With SevenNet-0 (machine-learned potential), we obtain for Hf₄TiCN₄ (R3m, rhombohedral) (-4.5% biaxial strain parallel to (101̄0)) a strain energy E_s of 61.50 meV/atom and a direction-averaged in-plane stress σ_ip (positive for tension) of -20.66 GPa.
Calculations on ScGeSbTe₄ (I4̄m2, tetragonal) with BLYP (remark: doubtful: it includes the strain energy of another functional's geometry) yield a ΔH_f of -0.27 eV atom⁻¹.
Calculations on CaZn2PSb (P3m1) with DFT-PBE yield an electronic density of states near the Fermi level (within about 0.2 eV) of 0.049 states/eV per atom.
With DFT (LDA), we obtain for 2H-CuGaO2 (P63/mmc) (remark: without LO-TO splitting) a highest-frequency Γ mode without LO–TO splitting of 786 cm⁻¹. Experiment gives CuGaO2 (rhombohedral delafossite, R-3m) a highest zone-centre phonon of 729 cm⁻¹ (Raman spectroscopy).
Calculations on cubic Li₃Bi (uniaxial strain ∥ [111]: -2.25%) with DFT (r2SCAN) yield a harmonic average of the effective mass of holes over crystal directions of 0.219 m_e, a strain energy E_s of 2.840 meV/atom and a uniaxial stress σ (positive in tension) of -2.145 GPa.
Calculations on FeOCl-type TiNBr (uniaxial strain ∥ [001]: -3%) with hybrid DFT (HSE06) yield a computed band gap E_g of 1.57 eV.
With PET-OMat-S (machine-learned potential), we obtain for GaScAl₂N₄ (R3̄m, rhombohedral) an elastic constant C44 of 128.5 GPa.
With Stillinger-Weber (force field), we obtain for a sheet of WMoS₂Se₂ (remark: without LO-TO splitting) a highest-frequency Γ mode without LO–TO splitting of 466 cm⁻¹.
With DFT-PBE, we obtain for Li₅Mg₇Fe₄ (R3m, rhombohedral) a magnetization M of 0.30 Bohr magnetons per atom.
Calculations on a sheet of Mo3WS8 (+0.8% biaxial strain in its plane) with Stillinger-Weber (force field) yield a strain energy E_s of 1.544 meV/atom and an avg. in-plane σ_2D (tension > 0) of 1.073 N/m.
Calculations on ZnHgSSe (Pmm2, orthorhombic) (+3% biaxial strain parallel to (001)) with hybrid DFT (HSE06) yield a computed smallest valence-to-conduction band gap at the same k-point of 1.108 eV.
Calculations on KYF₄ (R3̄m, rhombohedral) (+1.5% [0001]/[11̄00] shear strain) with SevenNet-0 (machine-learned potential) (remark: without LO-TO splitting) yield a highest-frequency Γ mode without LO–TO splitting of 427 cm⁻¹.
With DFT (r2SCAN), we obtain for K₂Na₂GeSe₄ (Fddd, orthorhombic) a computed smallest valence-to-conduction band gap at the same k-point of 2.054 eV.
Calculations on a sheet of HgGeBr6 with DFT (LDA) yield a computed band gap E_g of 1.35 eV.
With DFT-PBE, we obtain for Y₉Sc₂InN₁₂ (C2/m, monoclinic) a cell volume per atom of 14.1 A^3/atom.
With DFT-PBE, we obtain for Mn3Ni3Sn2 (Pm) (+2.4% uniaxial strain along [100], other dimensions held) a magnetization M of 0.56 Bohr magnetons per atom. In the lab, unstrained Ni1.5Mn1.5Sn (alloy, Fm-3m) shows a saturation moment per atom of 1 μB (3 K, SQUID M(H) extrapolated from 7 T to zero field).
Calculations on AuSbAsCl (R3m) with MACE-MPA-0 (machine-learned potential) (remark: doubtful: it relaxed to a cell whose proportions differ from the given one's by over 8%) yield a ΔH_f of -0.12 eV atom⁻¹.
With hybrid DFT (HSE06), we obtain for cuprite (Cu₂O) (+3% [001]/[110] shear strain) a computed band gap E_g of 1.93 eV. Measurements on unstrained Cu2O (Pn-3m) find a band gap of 2.1 eV (298 K).
Calculations on Al2Rh (P4/mmm) with PET-OMat-S (machine-learned potential) yield a min. optical phonon freq. at Γ (imag. as negative) of 181.9 cm⁻¹.
Calculations on Ge₂SSe (R3̄m, rhombohedral) with optB88-vdW yield an elastic constant C33 of 100.4 GPa, an elastic constant C44 of 58.54 GPa, a ν (Hill average) of 0.200, a longitudinal sound speed in the polycrystalline material of 4.947 km s⁻¹, a S-wave velocity of the polycrystalline material of 3.030 km s⁻¹ and a Debye temperature from elastic wave velocities of 354.5 K.
Calculations on MnSiN₂ (Pna2₁, orthorhombic) with DFT-PBEsol yield a distance from Mn to its farthest first-shell neighbor of 2.075 angstrom.
Calculations on Pb₃P₂As₄Cl₄ (P3m1, trigonal) with DFT (r2SCAN) (remark: doubtful) yield an electronic density of states near the Fermi level (within about 0.4 eV) of 0.185 states/eV per atom.
With DFT (LDA), we obtain for Ba2ScTaO6 (P4/mmm) a cell volume per atom of 13.4 A^3/atom.
With PBE+D3(BJ), we obtain for TaReSe3Te (P3m1) (at 1.5 GPa) a magnetization M of 0.04 Bohr magnetons per atom.
Calculations on ZrTaSiGe (Pmm2, orthorhombic) (at p = 16 GPa) with PET-OMAD-S (machine-learned potential) yield a cell volume per atom of 15.5 A^3/atom.
With MACE-MPA-0 (machine-learned potential), we obtain for Zn₂SeTe (Amm2, orthorhombic) a ΔH_f of -0.36 eV atom⁻¹.
With DFT-PBEsol, we obtain for Pd₂GaAl₃ (Fmm2, orthorhombic) a cell volume per atom of 16.0 A^3/atom.
With HSEsol, we obtain for La₂MnSiO₆ (P1̄, triclinic) (remark: not the ground state) a maximum spin magnetic moment on a single atom of 4.187 μ_B.
Calculations on spinel ZnCo₂S₄ (+3% axial strain along [001] at fixed cross-section) with DFT-PBEsol yield a ⟨d_NN⟩ of 2.260 angstrom, a shortest S–neighbor distance in the first coordination shell of 2.246 angstrom and a distance from S to its farthest first-shell neighbor of 2.347 angstrom.
Calculations on Co3NiSi8 (Cmmm) (+3% uniaxial strain along [100]) with DFT-PBE yield a lattice parameter along the a axis of 7.812 angstrom, a cell length b of 10.57 angstrom, a c lattice constant of 3.795 angstrom, a mass density of 4.876 g/cc, a ⟨d_NN⟩ of 2.322 angstrom and a shortest Co–neighbor distance in the first coordination shell of 2.317 angstrom.
With PET-OMat-S (machine-learned potential), we obtain for NiHfO₃ (R3̄, rhombohedral) an elastic constant C44 of 76.89 GPa, a ν (Hill average) of 0.299, a longitudinal sound speed in the polycrystalline material of 5.653 km s⁻¹, a S-wave velocity of the polycrystalline material of 3.025 km s⁻¹ and a Debye temperature from elastic wave velocities of 445.6 K.
With rigid-ion Morse (force field), we obtain for BaSrZr2O6 (Amm2) (-0.5% biaxial strain in the (001) plane) (remark: doubtful) a cell volume per atom of 14.5 A^3/atom.